AsB2P (space group P-4m2), -1.5% equibiaxial strain in (100)
functional: GFN1-xTB (tight binding)
theoretical bandgap energy: 1.43 eV

CuMgRhSc (space group F-43m)
functional: LDA (VWN)
electronic density of states near the Fermi level (within about 0.2 eV): 0.645 states/eV per atom
avg. Fermi velocity vF: 4.912 10⁵ m/s

W3TiSi8 (space group P4/mmm)
functional: DFT-HSE06
remark: doubtful: it includes the strain energy of another functional's geometry
ΔHf: -0.38 eV atom⁻¹

AgAlO2 (space group P3m1)
functional: MACE-MPA-0+D3(BJ) (machine-learned potential)
ΔHf: -2.07 eV atom⁻¹

CNNbTa (space group R3m)
functional: HISS
electronic density of states near the Fermi level (within about 0.2 eV): 0.204 states/eV per atom
avg. Fermi velocity vF: 10.40 10⁵ m/s

AlCo2Si (space group Fm-3m), +1.6% equibiaxial strain in (110)
functional: DFT-PBEsol
lowest optical-branch frequency at the BZ center (negative for an imaginary mode): 217.6 1/cm

3R-S2W, [1-100] axis strained by +2.4%, remaining dimensions unchanged
functional: r²SCAN+D3(BJ)
mean nearest-neighbour (NN) spacing: 2.408 Å
min. W–1NN distance: 2.408 Å
maximum first-shell W–neighbour separation r_max: 2.426 Å

GeSiSn (space group Imm2)
functional: DFT-PBEsol
electronic density of states near the Fermi level (within about 0.2 eV): 0.461 states/eV per atom
avg. Fermi velocity vF: 11.81 10⁵ m/s

cubic CdCl3Cs (space group Pm-3m)
functional: evGW0@r²SCAN
theoretical smallest direct gap: 5.080 eV
expt.: CdCl3Cs (P63/mmc): optical gap 4.75 eV (optical absorption)

AuInS2 (space group P-4m2)
functional: DFT-HSE06
cell volume per atom: 24.1 Å3/atom

Ag4NiRh (space group Pmmm)
functional: optB86b-vdW
remark: doubtful: it includes the strain energy of another functional's geometry
ΔHf: 0.24 eV atom⁻¹

Ga2GeO4 (space group Ama2), +2% biaxial strain parallel to (010), zero out-of-plane strain
functional: DFT-HSE06
theoretical smallest direct gap: 4.651 eV